First-principles data

Crystal & Symmetry & System & Method & Result & observed \\
\hline
orthorhombic AuBiNb₂O₆ & Pmm2 & -1.5% equibiaxial strain in (100) & PET-MAD-S 1.6 (machine-learned potential) & volume 13.2 Å³ per atom & - \\
tetragonal Cs₂HgF₄ & I4/mmm & - & LDA & lattice constant a 4.537 Å; lattice constant c 14.03 Å; density 6.238 g/cm³; mean distance to the nearest neighbour 2.397 Å; shortest distance from Cs to its first shell of neighbours 2.798 Å; longest distance from Cs to its first shell of neighbours 3.215 Å & a = 4.625 Å (single crystal, single-crystal diffraction) \\
MoNbSe4 & P-6m2 & at 6 GPa & PBEsol & density of states within about 0.2 eV of the Fermi level 0.426 states/eV per atom & - \\
trigonal BiSbTe₂ & P3m1 & - & LDA & volume 32.8 Å³ per atom & - \\
TiPtSi & Pnma & +1.6% biaxial strain in the (001) plane & PBE & volume 15.3 Å³ per atom & - \\
Cs5Sr2As3 & I4/mmm & -0.75% biaxial strain in the (100) plane & PBEsol & volume 39.9 Å³ per atom & - \\
AlAg & P4/nmm & on the lattice of AlCu & PBE & calculated band gap 0.00 eV & - \\
tetragonal PbTiO₃ & - & +2% biaxial (110) strain at constant perpendicular cell length & GW (G0W0 from PBE) & calculated band gap 3.55 eV & - \\
trigonal GaAl₃N₄ & P3m1 & - & GW (G0W0 from PBEsol) & calculated band gap 4.63 eV & Al0.75Ga0.25N (alloy, wurtzite, P63mc): band gap = 5.25 eV (film, 300 K, deep-UV photoluminescence) \\
rutile HfO₂ & - & -2% equibiaxial strain in (001) & PBE & lattice constant a 4.762 Å; lattice constant c 3.267 Å; density 9.434 g/cm³; mean distance to the nearest neighbour 2.062 Å; shortest distance from O to its first shell of neighbours 2.062 Å; longest distance from O to its first shell of neighbours 2.092 Å & unstrained HfO2 (phase not stated): density = 10 g/cm³ \\
tetragonal In₃Al₂P₅ & I4̄m2 & - & LAK & volume 24.2 Å³ per atom & - \\
hexagonal SnSi₂C₃ & P6₃mc & - & GLLB-SC & hole mass (harmonic mean over directions) 0.483 m_e & - \\